{"formula": "CuC6", "sg": "P6/mmm, #191", "xc": "GFN1-xTB (tight binding)", "volume per atom [Å³ per atom]": 9}
{"formula": "Au2CuSn", "sg": "C2/m, #12", "case": "under 0.5 GPa", "xc": "PET-OMAD-S (machine-learned potential)", "volume per atom [Å³ per atom]": 17}
{"formula": "Mg2ZnO3", "sg": "P-3m1", "case": "+1.2% biaxial strain in the (0001) plane", "xc": "r²SCAN", "volume per atom [Å³ per atom]": 10}
{"formula": "alpha-cristobalite SiO2", "sg": "P43212", "case": "at 7.5 GPa", "xc": "Tersoff (force field)", "volume per atom [Å³ per atom]": 13, "measured": "SiO2 (P41212) at ambient pressure: volume 14.36 Å³/atom (301 K, diffraction)"}
{"formula": "Na2CO3", "sg": "C2/m", "case": "+3.6% biaxial strain in the (100) plane", "xc": "revPBE+D3(BJ)", "volume per atom [Å³ per atom]": 12, "measured": "unstrained Na2CO3 (C2/m): volume 11.56 Å³/atom (295 K, diffraction)"}
{"formula": "fcc Ni", "xc": "GGA-PBE", "volume per atom [Å³ per atom]": 11, "measured": "volume 10.94 Å³/atom (diffraction)"}
{"formula": "Cu4InBi", "sg": "P-6m2", "xc": "PET-OMat-S (machine-learned potential)", "volume per atom [Å³ per atom]": 17}
{"formula": "BiFeO3", "sg": "R3m, #160", "xc": "SevenNet-l3i5 (machine-learned potential)", "volume per atom [Å³ per atom]": 13, "measured": "BiFeO3 (R3c): volume 12.48 Å³/atom (diffraction)"}
{"formula": "TaVO5", "sg": "I4mm", "xc": "GGA-PBE", "volume per atom [Å³ per atom]": 17, "measured": "TaVO5 (Pnma): volume 16.19 Å³/atom (diffraction)"}
{"formula": "PbSnTe2", "sg": "R-3m, #166", "xc": "PET-OMat-S (machine-learned potential)", "volume per atom [Å³ per atom]": 34}
{"formula": "TiTaC2", "sg": "R-3m", "xc": "PET-OMAD-S (machine-learned potential)", "volume per atom [Å³ per atom]": 10}
{"formula": "La2TiCrO7", "sg": "Cmc21", "xc": "PBE+U", "volume per atom [Å³ per atom]": 13}